Simulation summary

We ran r²SCAN+rVV10 on C₁₀H₁₂Br₂O₄ (space group P2₁/c) and found that its calculated least direct gap is 2.77 eV.
As measured, In0.5Al0.5P (zincblende random alloy, F-43m) has a smallest direct gap of 2.6 eV (film, low-temperature optical absorption). We ran DFT-HSE06 on InAlP₂ (space group P4̄m2) and found that its calculated band gap is 2.27 eV.
When KAgSn2Br6 (space group P1) is calculated with r²SCAN+rVV10, the electrons per atom (filled shells, K 3p) is 6.0, the band centre from the valence band top (filled shells, K 3p) is -13.00 eV, the electrons per atom (filled shells, Ag 4d) is 9.9, the band centre from the valence band top (filled shells, Ag 4d) is -2.30 eV, the electrons per atom (filled shells, Sn 5s) is 1.9 and the band centre from the valence band top (filled shells, Sn 5s) is -5.02 eV.
Experiment gives TiTe2 (P-3m1) a band gap of 0 eV (metallic, no gap). When TiTe2 (space group P63mc) is calculated with DFT-HSE06, the calculated band gap is 0.00 eV.
We ran r²SCAN with spin–orbit coupling on C₂₂H₂₄La₂O₁₆ (space group P1̄) and found that its valence spin splitting is 0.00 meV, its valence spin splitting coefficient α is 0.00 eV Å, its conduction spin splitting is 0.00 meV and its conduction spin splitting coefficient α is 0.00 eV Å.
When Ba₄Ag₃Zn (space group Pmm2) is calculated with DFT-r2SCAN, the reflectance (450 nm) is 43 %, the reflectance (550 nm) is 53 %, the reflectance (633 nm) is 61 % and the reflectance (650 nm) is 63 %.
When TlMn₃S₅ (space group P1̄) is calculated with DFT-r2SCAN, the energy of formation is -0.84 eV per atom.
We ran r²SCAN+U on Tl₂SnVF₆ (space group Pmmn) and found that its energy above hull is 90 meV/atom, its density is 6.32 g/cm³ and its formation energy with spin-orbit coupling is -2.327 eV/atom.
We ran DFT-r2SCAN on NaNdGa₄S₈ (space group Fddd) and found that its hole mass (along b) is 0.77 m_e, its hole mass (along a) is 2.0 m_e and its hole mass (along c) is 2.9 m_e.
When La₉In₃O₂ (space group P3̄m1) is calculated with DFT-r2SCAN, the nearest neighbours (La–O) is 2.52 Å and the nearest neighbours (La–In) is 3.61 Å.
When Ta₂O₃(SeO₄)₂ (space group R3̄m) is calculated with r²SCAN+rVV10, the distance to the next valence band is 0.00 eV.
We ran r²SCAN+rVV10 on CuC₃H₆S₃I (space group P1̄) and found that its electron density of states mass is 6.3 m_e, its effective density of conduction states at 300 K is 4e+20 per cm³, its distance to the next conduction band is 0.01 eV, its hole mass is 2.8 m_e, its hole density of states mass is 4.1 m_e and its effective density of valence states at 300 K is 2.1e+20 per cm³.
We ran DFT-r2SCAN on Ag₅ZnAl (space group Cmcm) and found that its electrons per atom (filled shells, Ag 4d) is 9.8, its band centre from the Fermi level (filled shells, Ag 4d) is -5.14 eV, its electrons per atom (filled shells, Zn 3d) is 10, its band centre from the Fermi level (filled shells, Zn 3d) is -7.63 eV, its electrons per atom (filled shells, Al 3p) is 2.8 and its band centre from the Fermi level (filled shells, Al 3p) is -3.22 eV.
We ran DFT-r2SCAN on Fe₄Rh₃Pd (space group P4/mmm) and found that its states at the Fermi level is 0.73 per eV per atom.
We ran DFT-r2SCAN on 121Sb Mössbauer spectroscopy of TiMnFeSb (space group F4̄3m) and found that its isomer shift against InSb (Sb) is 3.58 mm/s and its quadrupole coupling (Sb) is 0.00 mm/s.
When Cs₂MnTiSe₄ (space group Fddd) is calculated with r²SCAN+rVV10, the nearest neighbours (Ti–Se) is 2.40 Å, the nearest neighbours (Mn–Se) is 2.50 Å and the nearest neighbours (Cs–Se) is 3.70 Å.